formula, space group, theory, result, expt.
rhombohedral O₆ScVY₂, R3, HSE06, computed minimum vertical gap between the valence and conduction bands 3.17 eV, -
monoclinic O₈ScSe₂V, P2₁/c, r2SCAN, computed minimum vertical gap between the valence and conduction bands 3.03 eV, -
orthorhombic LiO₃RaY, Cmcm, HSE06, computed minimum vertical gap between the valence and conduction bands 4.79 eV; computed band-gap energy (incl. SOC) 4.54 eV; computed smallest same-k valence-to-conduction gap with SOC 4.74 eV, -
chalcopyrite As₂MgSi, -, GW (G₀W₀@r²SCAN), computed minimum vertical gap between the valence and conduction bands 2.17 eV; quasiparticle weight at the valence band maximum 0.77; quasiparticle residue at the bottom of the conduction band 0.79; computed band-gap energy (incl. SOC) 2.13 eV; computed smallest same-k valence-to-conduction gap with SOC 2.13 eV, "optical gap 1.83 eV (at an unstated temperature), band gap 1.83 eV"
Ca2GaNbO6, P21/c, HSE06, computed minimum vertical gap between the valence and conduction bands 5.49 eV; computed band-gap energy (incl. SOC) 5.35 eV, -
monoclinic C₁₄H₂₀O₅, P2₁, HSE06, computed minimum vertical gap between the valence and conduction bands 5.43 eV; computed band-gap energy (incl. SOC) 5.43 eV, -
rhombohedral Li₃N₃SrTc, R-3, HSE06, computed minimum vertical gap between the valence and conduction bands 1.67 eV; computed band-gap energy (incl. SOC) 1.61 eV, -
monoclinic NpO₄Rb, P2₁/c, HSE06, computed minimum vertical gap between the valence and conduction bands 3.27 eV; computed band-gap energy (incl. SOC) 2.65 eV; computed smallest same-k valence-to-conduction gap with SOC 2.68 eV, -
AgBiNpS4, Imma, HSE06, computed minimum vertical gap between the valence and conduction bands 1.71 eV, -
RbBa4P3O, I4/mcm, HSE06, computed minimum vertical gap between the valence and conduction bands 1.99 eV; computed band-gap energy (incl. SOC) 1.83 eV, -
orthorhombic CdCuO₄V, Cmcm, HSE06, computed minimum vertical gap between the valence and conduction bands 2.43 eV; computed band-gap energy (incl. SOC) 2.33 eV, -
trigonal Br₆CsNaTh, P-31c, r²SCAN+rVV10, computed minimum vertical gap between the valence and conduction bands 4.58 eV; computed band-gap energy (incl. SOC) 4.39 eV, -